First-principles data

When In4SbP3 (P-43m) is calculated with PBEsol+D3(BJ)-ATM, the volume per atom is 27 Å3/atom.
We ran DFT (PBE) on a Fe atom occupying a Pt lattice site (Fe(Pt)) (site 1 of 5) in Pt₅S₇Se₃ (P3m1, #156) (20% Fe substitution) and found that its density of states within about 0.4 eV of the Fermi energy is 0.313 states/eV per atom, its electron spin polarization in an energy window around E_F is -45.54 %, its net magnetic moment of the simulation cell (spin only) is 1.636 μB and its largest atomic spin magnetic moment is 1.811 μB.
When the (11-20) surface plane of B₂NP (P3m1, #156) (film thickness 7.2 Å) is calculated with HSE06@PBE, the electron affinity χ is 3.4 eV.
We ran PET-MAD-S 1.6 (machine-learned potential) on Sb₄SeTe₅ (C2/m, #12) (remark: without LO-TO splitting) and found that its top zone-centre optical mode is 180 cm-1.
We ran DFT (r2SCAN) on a Sb atom occupying a Zn lattice site (Sb(Zn)) in ZnHgTe₂ (R3m, #160) (sublattice concentration 1/7) and found that its unit cell dimension a is 4.562 angstrom, its c-axis lattice parameter is 22.03 angstrom, its mean dopant–neighbour distance over the 4 closest atoms is 2.999 angstrom and its relative variation of the volume per atom is 3.727 %.
When alpha-cristobalite SiO₂ is calculated with DFT-LDA, the computed electronic band gap is 5.3 eV. When SiO2 (α-quartz, P3121) is measured, the band gap is 8.9 eV.
When a (10-10) film of Ru (about 9 Å thick, with Ni for the outermost Ru) is calculated with DFT-LDA, the total magnetic moment per atom is 0.0 Bohr magnetons per atom.
When the (11-20) surface plane of AlGa₂P₂As (P3m1, #156) (film thickness 7.9 Å) is calculated with DFT (PBE), the surface energy γ is 0.7 J m⁻².
We ran WC on the (110) surface of InLiO (P4/mmm) (10.4 Å film) (remark: doubtful: it includes the strain energy of another functional's geometry) and found that its surface energy γ is 0.4 J m⁻².
We ran DFT (PBE) on Bi₂MnCa (P4/nmm, #129) (remark: not the ground state) and found that its density of states within about 0.2 eV of the Fermi energy is 0.680 states/eV per atom, its electron spin polarization in an energy window around E_F is -18.99 % and its largest atomic spin magnetic moment is 3.696 μB. Experimentally, it has an ordered moment of 3.68 μB (single crystal, for Mn, 50 K, single-crystal neutron diffraction).
We ran PET-OMAD-S (machine-learned potential) on the (10-10) surface plane of Ti₂HfN₃ (P-3m1, #164) (film thickness 5.4 Å) and found that its surface energy γ is 3.0 J m⁻².
We ran DFT (PBE) on the (010) surface plane of NiPtFe₂ (C2/m, #12) (film thickness 8.0 Å) and found that its mean distance to the closest neighbouring atom is 2.486 angstrom, its geometric slab thickness excluding atomic radii is 6.580 angstrom and its minimum nearest-neighbour distance is 2.437 angstrom.
We ran DFT (PBEsol) on the (010) surface plane of AlBN₂ (Pmc2₁, #26) (film thickness 5.0 Å) and found that its electron affinity χ is 3.3 eV.
We ran optB88-vdW on Heusler AlRu₂Nb and found that its density of states within about 0.4 eV of the Fermi energy is 0.118 states/eV per atom.
When a sheet of Ga₂NiS₄ (P-3m1, #164) (layer count 1) is calculated with rev-vdW-DF2 (remark: doubtful: the smearing may have much effect on the result), the density of states within about 0.2 eV of the Fermi energy is 0.365 states/eV per atom, the electron spin polarization in an energy window around E_F is -25.89 % and the largest atomic spin magnetic moment is 1.129 μB.
We ran SevenNet-l3i5 (machine-learned potential) on the (11-20) surface of MgCd3SSe3 (R3m) (4.2 Å film) and found that its surface energy γ is 0.3 J m⁻².